Simulation summary

formula	space group	experiment	functional	cell volume per atom [Å3/atom]
Al1 Ga1 In2 N4	I-4, #82	-	GFN1-xTB (tight binding)	14.7
Ag	Fm-3m	volume 17.05 Å³/atom (293 K, diffraction)	MEAM (force field)	16.9